Simulation summary

r²SCAN gives cubic Mg3Ag8Ga5 (No. 221) a magnetic moment per atom of 0.0 μB per atom.

r²SCAN+rVV10 gives hexagonal La3SbSe2 (No. 194) a density ρ of 6.35 g/cc, an energy relative to competing phases of 30 meV per atom, an E_coh of 5.48 eV/atom and a D(EF) of 0.29 per eV per atom.

r²SCAN predicts that CaPd2AuSb (P4/nmm) has a density ρ of 9.02 g/cc, an E_coh of 3.89 eV/atom and a D(EF) of 0.368 per eV per atom.

HSE predicts that tetragonal Ba2VSi2O7Br (No. 100) has a volume of 15 Å³/atom.

GGA-PBE gives geikielite (MgTiO3) (No. 148) a density ρ of 3.79 g/cc, an energy relative to competing phases of -9 meV per atom and an E_coh of 6.18 eV/atom. Experiment gives it a density of 4 g/cm³.

r²SCAN predicts that rhombohedral LiRuWO6 (No. 146) has a largest local moment of 1.36 μB, a magnetisation μ0M of 0.00 T and an energy gain of the FM state over the most stable alternative spin configuration of -91.1 meV per magnetic atom.

r²SCAN+U gives double perovskite Ba2FeMoO6 (Fm-3m) a largest local moment of 3.52 μB, a magnetisation μ0M of 0.00 T and an energy gain of the FM state over the most stable alternative spin configuration of -8 meV per magnetic atom. Experimentally, Ba2FeMoO6 (Fm-3m) has an ordered moment of 4.1 μB (for Fe, 10 K, neutron powder diffraction) and a saturation moment per atom of 0.37 μB (polycrystal, 8 K, SQUID magnetometry).

r²SCAN gives tetragonal Ba2ZnBr4F2 (No. 115) a density ρ of 4.74 g/cc, an energy relative to competing phases of 54 meV per atom and an E_coh of 3.99 eV/atom.

r²SCAN+U predicts that rhombohedral Cs2Mn2O(AsO4)2 (No. 166) has a magnetic moment per atom of 0.0 μB per atom.

GGA-PBE predicts that cubic Cs3VS4 (No. 217) has a volume of 37 Å³/atom. Experimentally, Cs3VS4 (Pnma) has a volume of 33.38 Å³/atom (153 K, diffraction).

r²SCAN gives orthorhombic SrYCo2O6 (No. 44) a calculated Eg (direct) of 0.60 eV.

r²SCAN+rVV10 gives monoclinic Pb4HgS5 (No. 5) a volume of 26 Å³/atom.

r²SCAN+U predicts that Sr3Co2IrO9 (Cm) has a density ρ of 6.56 g/cc and an energy relative to competing phases of 44 meV per atom.

r²SCAN+U gives cubic Co4OBr6 (No. 216) a calculated VBM–CBM gap of 2.4 eV.

r²SCAN gives Re5MnB2 (Amm2) (no spin) a bulk modulus K of 379 GPa.

r²SCAN+rVV10 gives trigonal Ba2ZrTiS6 (No. 156) a formation energy per atom of -2.0 eV/atom.

r²SCAN gives TiPtAl (P63/mmc) a formation energy per atom of -1.0 eV/atom.

r²SCAN predicts that hexagonal LiF (No. 194) has a clamped-ion permittivity ε∞ computed with the r2SCAN functional of 1.86. As measured, LiF (rock salt, Fm-3m) has an electronic permittivity of 1.92.

r²SCAN predicts that TlOs(SO4)2 (C2/m) has a magnetic moment per atom of 0.0 μB per atom.

r²SCAN predicts that RbY4Se4 (I4/mmm) has a density ρ of 4.84 g/cc, an E_coh of 4.76 eV/atom and a D(EF) of 0.48 per eV per atom.

HSE gives monoclinic Rb2Mn3SnAs4 (No. 8) a calculated Eg (direct) of 0.68 eV.

GGA-PBE gives rhombohedral RuRh2Pd5 (No. 166) a volume of 15 Å³/atom.

the learned potential PET-MAD (on structures that it relaxed and DFT didn't) gives t-BaSnF4 (ion: F, by: vacancy) a F vacancy migration barrier from a machine-learned potential of 0.14 eV.

r²SCAN gives cubic GdPdAgIn (No. 216) a bulk modulus K of 95 GPa.

r²SCAN gives tetragonal Cs3Fe4(PO4)4 (No. 81) (remark: the magnetic order is undecided) a largest local moment of 3.39 μB, a magnetisation μ0M of 0.40 T and a spin polarization ratio at the Fermi energy (absolute value) of 100 %.

r²SCAN+D4 predicts that C3H3PN2 (Cm) has a volume of 13 Å³/atom.

r²SCAN+D4 gives rhombohedral PH3 (No. 160) a calculated Eg (direct) of 4.69 eV.

PBE force theorem predicts that monoclinic ScFe6Co6 (No. 12) (transition: Curie) has a Curie-Weiss temperature ΘCW from force-theorem exchange parameters of 1870 K, an energy width of the spin-wave dispersion within the force-theorem approach of 939 meV and a Dsw (magnetic force theorem) of 571 meV Å².

r²SCAN gives rhombohedral V2Re3Ru2Al3 (No. 166) (spin polarisation off) a density ρ of 11.44 g/cc, an E_coh of 5.93 eV/atom and a D(EF) of 0.72 per eV per atom.

r²SCAN gives tetragonal Li2ZnO2 (No. 122) a formation energy per atom of -1.8 eV/atom.

r²SCAN predicts that tetragonal KCoO2 (No. 129) has a formation energy per atom of -1.5 eV/atom.

a study of an altermagnet's splitting in HSE06 (with r²SCAN+U's k-mesh correction) predicts that CaMoO3 (Pnma) has an average altermagnetic spin splitting (HSE06) of 0.007 eV.